First-principles data

GGA-PBEsol run on ZrNi2P2 (I4/mmm), ε_biax = -1% in the (100) plane (remark: without LO-TO splitting) finished: highest optical phonon frequency at Γ = 474 cm-1
GGA-PBEsol run on LaGd2In (P4/mmm) (remark: not the ground state; without LO-TO splitting) finished: highest optical phonon frequency at Γ = 125 cm-1
PET-OMat-S (machine-learned potential) run on Mg3Hg3Se4Te2 (P3m1) (remark: without LO-TO splitting) finished: highest optical phonon frequency at Γ = 269 cm-1
HSE12 run on MgIr2Ga (Fm-3m) (remark: without LO-TO splitting) finished: highest optical phonon frequency at Γ = 356 cm-1
GGA-PBEsol run on Zn2SnSiN4 (I-4), +1% biaxial strain in the (001) plane (remark: without LO-TO splitting) finished: highest optical phonon frequency at Γ = 770 cm-1
r²SCAN run on SrGe4O9 (C2), constrained to the CaGe4O9 lattice (remark: without LO-TO splitting) finished: highest optical phonon frequency at Γ = 929 cm-1
r²SCAN run on GaPSSe3 (P1), +1.5% biaxial strain in the (001) plane, other dimensions held (remark: without LO-TO splitting) finished: highest optical phonon frequency at Γ = 503 cm-1
GAM run on Sc2O3 (C2/m) (remark: without LO-TO splitting) finished: highest optical phonon frequency at Γ = 641 cm-1 [experiment: Sc2O3 (Ia-3): highest zone-centre phonon 669 cm⁻¹ (powder, Raman)]